DFT results

When a slab cut parallel to the (0001) plane of CoNi2 (about 12 Å thick ({111} on the underlying cubic axes)) is calculated with r2SCAN, the WF is 4.73 eV. We ran r2SCAN on LiPF6 [Fm-3m] and found that its ΔH_f is -2.95 eV/atom. Experiment gives LiPF6 (R-3) a formation enthalpy of -2296 kJ/mol (298.15 K). We ran GAM on Ti4ZnGeC2(11-20) [P-6m2, No. 187] (7.6 Å film) and found that its WF is 3.31 eV. We ran N12 on Cl substituting for O (3-fold site) in InMn2GaO6 [R3] (1 in 24) and found that its theoretical HOMO-LUMO gap is 0.155 eV.